DFT results

Calculations on an isolated sheet of Mo2Te3S (biaxial strain ε∥ = +2.4%) with r²SCAN (remark: doubtful) yield an electron affinity of 4.05 eV.

With PBEsol, we obtain for NiAuAg6In4 (Cm) a volume of 17.7 Å³ per atom.

With SevenNet-0 (machine-learned potential), we obtain for α-silicon nitride a volume of 10.7 Å³ per atom. In the lab, Si3N4 (P31c) shows a volume of 10.49 Å³/atom (diffraction).

With mBJ, we obtain for SnGeSi2O8 (Immm) (at 3 GPa) a hole mass (harmonic mean over directions) of 1.557 m_e.

Calculations on HfSi2O6 (C222) with HSE06@PBE yield a calculated smallest direct gap of 7.016 eV.

Calculations on Fe3MnPtNi (P4mm) (-0.75% isotropic strain within the (001) plane) with r²SCAN yield a density of states within about 0.2 eV of the Fermi level of 0.456 states/eV per atom, a spin polarisation near the Fermi level of -10.07 % and a largest spin moment on one atom of 3.091 μB.

With PBE+D3, we obtain for Ca3PCl3 (Pm-3m) a calculated band gap of 1.79 eV.

With PBEsol+D3(BJ), we obtain for Cu2AuIn (F-43m) (under 12 GPa pressure) a density of states within about 0.2 eV of the Fermi level of 0.244 states/eV per atom and a mean Fermi velocity of 13.31 10⁵ m/s.

With PBEsol, we obtain for K4CuAlF8 (C2/m) (-1% biaxial strain in the (001) plane) a longest distance from K to its first shell of neighbours of 3.351 Å and a strain normal to the (001) plane of 0.983 %.

Calculations on Pb2SbVO6 (Amm2) (+2.25% (100) biaxial strain, out-of-plane dimension fixed) with PBE yield an energy relative to the unstrained cell of 3.193 meV/atom and a mean in-plane stress, positive in tension of 1.155 GPa.

Calculations on rock-salt europium monoxide with PBE+U (remark: doubtful: the result may owe much to the strain of another method's geometry) yield a density of states within about 0.2 eV of the Fermi level of 0.132 states/eV per atom and a spin polarisation near the Fermi level of 99.78 %.

With AM05, we obtain for MgZnSe2 (Fd-3m) a mean electron effective mass of 0.22 electron masses.

Calculations on gamma′-Fe3NiN with RPBE yield a net magnetic moment of 1.64 μB per atom. In experiments on it, the saturation moment per atom is 1.44 μB.

Calculations on In3AlP3As (P3m1) (ε_[0001] = +0.75%, uniaxial) with GLLB-SC yield a calculated smallest direct gap of 1.251 eV.

Calculations on KNaI2 (R-3m) with PET-MAD-S 1.6 (machine-learned potential) yield a shear modulus (Hill average) of 8.62 GPa, a Young's modulus (Hill average) of 21.71 GPa, an elastic constant C11 of 24.56 GPa, an elastic constant C12 of 8.50 GPa, an elastic constant C13 of 10.94 GPa and an elastic constant C33 of 25.34 GPa.

Calculations on Cs2PbTe3 (Cmcm) with PBE yield a calculated band gap of 0.00 eV.